formula; space group; case; theory; mean atomic volume [Å³ per atom]; experiment
Li2Hf; P6/mmm; -; DFT (LDA); 17; -
Ga4N3As; P3m1; +3% uniaxial strain along [1-100]; GFN1-xTB (tight binding); 16; -
BiAuCsRb; Ama2; -; DFT (r2SCAN); 42; -
Sn2NbS2Se4; P3m1; -; r²SCAN+rVV10; 24; -
ZnNaRbSe2; I-4m2; -; DFT (r2SCAN); 27; -
BeAgVO4; I-4; -; DFT (r2SCAN); 13; -
Ag2MnSbS4; I-42m; -; MACE-MPA-0 (machine-learned potential); 24; -
ordered CuBTe1.5S0.5; C2; -; PET-OMat-S (machine-learned potential); 20; -
MoZnSr2O6; I4/m; -; r²SCAN+D3(BJ); 12; volume = 12.46 Å³/atom (diffraction)
Mo2N (dimolybdenum nitride); P63/mmc; -; hybrid DFT (HSE06); 12; Mo2N (I41/amd): volume = 11.76 Å³/atom (diffraction)
ordered Hg0.25Mg0.75Se0.25Te0.75; P3m1; -; DFT-PBEsol; 32; -
Pb2SnSSe2; P-3m1; -; DFT-PBEsol; 27; -
MoTa2N3; R32; -; DFT (LDA); 10; -
ordered In0.5Al0.5P0.5Sb0.5; Pmm2; -; DFT-PBEsol; 27; -
HgKCsSe2; I-4m2; -; LAK; 36; -
NbS2 (niobium(IV) sulfide); R-3m; -; optB88-vdW; 20; -
ordered Cd0.75Hg0.25S0.25Te0.75; R3m; -; Stillinger-Weber (force field); 31; -
NbTaHfC2; C2; -; DFT (r2SCAN); 14; -
Si3GeSn2; P3m1; under biaxial strain of -0.75% in the (0001) plane; DFT-PBEsol; 25; -
RbNaCdF6; P312; -; DFT-PBEsol; 19; -
ordered Mg0.5Cd0.5S0.5Te0.5; R3m; -; PET-MAD-S 1.6 (machine-learned potential); 29; -
SrLiP; P-6m2; -; CHGNet 0.3.0 (machine-learned potential); 23; -
KBrI2; P63/mmc; -; DFT (r2SCAN); 58; -
SiB; R3m; -; MS-PBEl; 11; -
CaAg3Si2; Cmmm; -; DFT (LDA); 18; -
rutile tin(IV) oxide; P42/mnm; -0.8% strain applied along the [110] axis; DFT (r2SCAN); 12; unstrained SnO2 (P42/mnm): volume = 11.92 Å³/atom (diffraction)
ordered TaW0.5Mo0.5; Fm-3m; -; PET-MAD-S 1.6 (machine-learned potential); 17; -
ordered Mg0.2Cd0.8Se; R3m; under biaxial strain of +2.4% in the (0001) plane; DFT (r2SCAN); 29; -
La2Y2O; P4/mmm; -; AM05; 25; -
ordered MgP0.5As1.5; Cmc21; -; hybrid DFT (HSE06); 24; -
SnIn2ZnN4; I-4; -; r²SCAN+rVV10; 14; -
cubic dititanium carbide; -; -; PET-OMAD-S (machine-learned potential); 13; -